Simulation summary

HSE06+D3(BJ) predicts that Cu3VO4 (space group P-3m1) (on the lattice of Cu3PO4) has a computed band gap of 2.13 eV. In experiments on Cu3VO4 (I-42m), the optical gap is 1.17 eV (roughly, at an unstated temperature, by diffuse reflectance, on a powder). HSE06+D3(BJ) gives C12H16Cl2AuN4O2 (space group P-1, triclinic) (P = 8 GPa) a volume of 7.7 A^3/atom.